DFT results

Q: What does r²SCAN+rVV10 give for Cs3AuPb4 (Pmmn, orthorhombic)?
A: The net magnetization is 0.00 μB per atom.

Task: estimate the DFT-PBE result for LiRu2Si (Fm-3m, cubic).
Answer: net magnetization 0.00 μB per atom

Task: estimate the r²SCANh result for SrI2 (Fm-3m).
Answer: net magnetization 0.00 μB per atom

Q: What does DFT-r2SCAN give for V3ReOs4Si (R-3)?
A: The net magnetization is 0.00 μB per atom.

Q: What does DFT-r2SCAN give for La2Mn2GeO7 (P-421m, tetragonal)?
A: The net magnetization is 0.00 μB per atom.

Q: What does r²SCAN+U give for Ba2La2NiTe2O12 (R-3)?
A: The net magnetization is 0.00 μB per atom.

Q: What does DFT-r2SCAN give for SrBe2(PO4)2 (R3, rhombohedral)?
A: The net magnetization is 0.00 μB per atom.

Task: estimate the DFT-r2SCAN result for Mg3Pd4Pt2Cu3 (P-4m2, tetragonal).
Answer: net magnetization 0.00 μB per atom

Task: estimate the DFT-PBE result for lead hafnate (PbHfO3) (R-3c, rhombohedral).
Answer: net magnetization 0.00 μB per atom

Q: What does DFT-r2SCAN give for Sr2NiFeO6 (I4/mmm, tetragonal)?
A: The net magnetization is 0.43 μB per atom.
When SrFe0.5Ni0.5O3 (alloy, Pm-3m) is measured, the saturation moment per atom is 0.36 μB (5 K, SQUID magnetometry).

Q: What does DFT-r2SCAN give for CdReF6 (P4/m, tetragonal)?
A: The net magnetization is 0.00 μB per atom.

Task: estimate the DFT-r2SCAN result for Na3UF8 (I4/mmm) (remark: the magnetic order is undecided).
Answer: net magnetization 0.08 μB per atom

Task: estimate the DFT-r2SCAN result for CaLu2Ag2S5 (C2/m, monoclinic).
Answer: net magnetization 0.00 μB per atom

Q: What does DFT-PBE give for Ta4B7 (P-6m2)?
A: The net magnetization is 0.00 μB per atom.

Task: estimate the DFT-r2SCAN result for lithium titanium silicate (Li2TiSiO5) (C2/c, monoclinic).
Answer: net magnetization 0.00 μB per atom

Q: What does DFT-r2SCAN give for TiCuB (Pnma, orthorhombic)?
A: The net magnetization is 0.00 μB per atom.

Q: What does r²SCAN+rVV10 give for KLaMnWO6 (P21/m, monoclinic)?
A: The net magnetization is 0.00 μB per atom.

Task: estimate the DFT-r2SCAN result for KTaSiO5 (P-3m1, trigonal).
Answer: net magnetization 0.00 μB per atom

Q: What does DFT-r2SCAN give for Li5La6O6I13 (Cm, monoclinic)?
A: The net magnetization is 0.00 μB per atom.

Task: estimate the DFT-PBE result for UPtSi (Pnma).
Answer: net magnetization 0.67 μB per atom

Q: What does DFT-r2SCAN give for Li4MgN2 (R-3m)?
A: The net magnetization is 0.00 μB per atom.

Q: What does r²SCAN+U give for CoRuO4 (I41md, tetragonal)?
A: The net magnetization is 0.00 μB per atom.

Task: estimate the r²SCAN+rVV10 result for SrBr2·2H2O (C2/m, monoclinic).
Answer: net magnetization 0.00 μB per atom

Task: estimate the r²SCAN+U result for Li4Ti3O8 (F222).
Answer: net magnetization 0.00 μB per atom